Q: What does r²SCAN+U give for a disordered solid solution of Ni0.5Mn0.5MoO4 [P2/c]?
A: The volume is 11.0 Å³/atom.

Q: What does r2SCAN give for a random alloy of TiIr0.75Zn2.25 [Pm-3m]?
A: The volume is 14.5 Å³/atom.

Q: What does r2SCAN give for a random alloy of Ba0.35Ca0.65WO4 [C2/c]?
A: The volume is 14.3 Å³/atom.

Task: estimate the r2SCAN result for LaY3S6 [P21/m].
Answer: volume 24.1 Å³/atom

Task: estimate the r2SCAN result for MnSc2S4 [Fd-3m].
Answer: volume 21.3 Å³/atom
In experiments on it, the volume is 21.30 Å³/atom (diffraction).

Task: estimate the r²SCAN+rVV10 result for InGeTe2 [R-3m].
Answer: volume 27.8 Å³/atom

Q: What does r²SCAN+rVV10 give for a disordered solid solution of In3.5Ga3.5Te10 [R32]?
A: The volume is 34.0 Å³/atom.

Q: What does r2SCAN give for a disordered solid solution of YPd0.762Ni0.238Al [P-62m]?
A: The volume is 19.4 Å³/atom.

Q: What does r²SCAN+rVV10 give for Al2Si2O5(OH)4 [Cc]?
A: The volume is 9.6 Å³/atom.
As measured, it has a volume of 9.67 Å³/atom (diffraction).

Q: What does r²SCAN+rVV10 give for LiAl(NH2)4 [P21/c]?
A: The volume is 8.4 Å³/atom.

Task: estimate the r2SCAN result for a random alloy of Mn5Si0.75Ge2.25 [P63/mcm].
Answer: volume 13.6 Å³/atom

Task: estimate the r2SCAN result for Y4Zr3O12 [P1].
Answer: volume 13.1 Å³/atom

Task: estimate the r²SCAN+rVV10 result for trigonal FeGa2S4.
Answer: volume 19.9 Å³/atom
When it is measured, the volume is 19.91 Å³/atom (diffraction).

Q: What does r²SCAN+U give for double perovskite Ba2MnWO6?
A: The volume is 13.9 Å³/atom.

Q: What does r2SCAN give for a disordered solid solution of B0.923In0.077P [F-43m]?
A: The volume is 12.5 Å³/atom.

Q: What does r²SCAN+U give for a random alloy of LaTi0.875Sc0.125O3 [Pnma]?
A: The volume is 12.7 Å³/atom.

Task: estimate the r²SCAN+rVV10 result for Ba2Au [C2/m].
Answer: volume 43.1 Å³/atom

Q: What does r2SCAN give for Hf2Cr2C3 [C2/m]?
A: The volume is 11.8 Å³/atom.

Task: estimate the r²SCAN+rVV10 result for Fr4ReN3 [C2/c].
Answer: volume 30.5 Å³/atom

Q: What does r2SCAN give for a random alloy of La3Nb0.5Sb0.5O7 [Cmcm] (remark: The cell didn't keep the structure that is given, since the atoms of one kind of site moved 0.12 Å together, so its values are those of a distorted form)?
A: The volume is 15.1 Å³/atom.

Task: estimate the r2SCAN result for a disordered solid solution of Zr1.25La3.75Si4 [P41212].
Answer: volume 25.7 Å³/atom

Task: estimate the r2SCAN result for a disordered solid solution of BaZr0.238Sn0.762O3 [Pm-3m].
Answer: volume 14.3 Å³/atom

Task: estimate the r2SCAN result for monoclinic Ta6S.
Answer: volume 17.5 Å³/atom
When it is measured, the volume is 17.44 Å³/atom (diffraction).

Task: estimate the r²SCAN+U result for CsU2O6 [Imma].
Answer: volume 19.6 Å³/atom
In experiments on CsU2O6 (R-3), the volume is 18.29 Å³/atom (diffraction).

Q: What does r²SCAN+rVV10 give for BiIrS2 [P3m1]?
A: The volume is 21.3 Å³/atom.

Task: estimate the r²SCAN+rVV10 result for KSn2Br6 [C2/m].
Answer: volume 35.6 Å³/atom

Task: estimate the r²SCAN+rVV10 result for a disordered solid solution of MgZnTe (Mg fraction 0.114) [P63mc].
Answer: volume 28.7 Å³/atom

Task: estimate the r2SCAN result for YFe2O4 [R-3m].
Answer: volume 12.4 Å³/atom

Task: estimate the r2SCAN result for a disordered solid solution of Fe0.75Al0.25Pt3 [Pm-3m].
Answer: volume 14.7 Å³/atom

Task: estimate the r2SCAN result for a disordered solid solution of (Ag0.375Cu0.625)2ZnSiS4 [Pc].
Answer: volume 19.0 Å³/atom

Task: estimate the r2SCAN result for monoclinic HfO2.
Answer: volume 11.5 Å³/atom
As measured, it has a volume of 11.53 Å³/atom (diffraction).

Q: What does r2SCAN give for a random alloy of Gd0.75Ho0.25TaO4 [P2/c]?
A: The volume is 12.5 Å³/atom.